Simulation summary

Formula, Symmetry, System, expt., Theory, Remark, Result
La-Cu-Al compound La2CuAl3, P3m1, -, -, MACE-MPA-0 (machine-learned potential), -, shear modulus (Hill average) 35.54 GPa; Young's modulus (Hill average) 86.86 GPa; elastic constant C11 136.7 GPa; elastic constant C12 39.67 GPa; elastic constant C13 36.75 GPa; elastic constant C33 44.77 GPa
L12 TaIr3, Pm-3m, -, -, PET-MAD-S 1.6 (machine-learned potential), without LO-TO splitting, highest zone-center phonon 169 cm-1
Ca-Au-In compound CaAu2In, Fm-3m, -, -, PET-OMAD-S (machine-learned potential), -, volume 20.5 Å³/atom
Sr-Ca-Au compound Sr3CaAu, Pm-3m, -, -, MACE-MPA-0 (machine-learned potential), -, longitudinal speed of sound in a polycrystal 2.972 km/s; transverse speed of sound in a polycrystal 1.635 km/s; elastic Debye temperature 150.5 K
ordered Hg0.6Zn0.4Te, R3m, -, -, r²SCAN, doubtful, mean lattice thermal conductivity at 300 K 1.005 W/(m K); lattice thermal conductivity along the c axis at 300 K 0.572 W/(m K); mean lattice thermal conductivity at 300 K with a single isotope of each element 1.014 W/(m K)
K-Na-Mg-Bi compound KNaMg2Bi2, P4mm, -, -, GGA-PBEsol, doubtful: the gap is so narrow that the bands may be inverted, hole mass (harmonic mean over directions) 0.073 m_e
CsCl-type MnPd, -, +2.4% biaxial strain parallel to (001), -, TM, not the ground state, magnetic moment 2.23 μB/atom
Pd-Al-Sn compound Pd9Al2Sn, P-3m1, -, -, HSE, -, density of states within about 0.4 eV of the Fermi level 0.484 states/eV per atom; shear modulus (Hill average) 42.45 GPa; Young's modulus (Hill average) 117.5 GPa; highest zone-centre vibration of the computed cell 230.7 cm⁻¹; Poisson's ratio (Hill average) 0.384; longitudinal speed of sound in a polycrystal 4.662 km/s
β-Ga2O3, C2/m, -4.5% biaxial strain in the (001) plane, "unstrained Ga2O3 (beta (monoclinic), C2/m): highest zone-centre phonon = 766.2 cm⁻¹ (single crystal, Raman spectroscopy)", GGA-PBEsol, without LO-TO splitting, highest zone-center phonon 746 cm-1
titanium vanadium nitride TiVN, P4/mmm, with the lattice vectors of TiTaN, -, DFT-LDA, -, density of states within about 0.2 eV of the Fermi level 0.554 states/eV per atom; mean Fermi velocity 2.455 10⁵ m/s
Zr-In-Zn compound Zr3In2Zn, P4/mmm, -, -, HSEsol, -, density of states within about 0.2 eV of the Fermi level 0.510 states/eV per atom
Nb-Cu-Ni compound NbCuNi6, Cmmm, pressure: 8 GPa, -, r²SCAN, -, lattice constant a 5.039 Å; lattice constant b 6.928 Å; lattice constant c 5.045 Å; density 9.592 g/cm³; mean distance to the nearest neighbour 2.460 Å; shortest distance from Cu to its first shell of neighbours 2.463 Å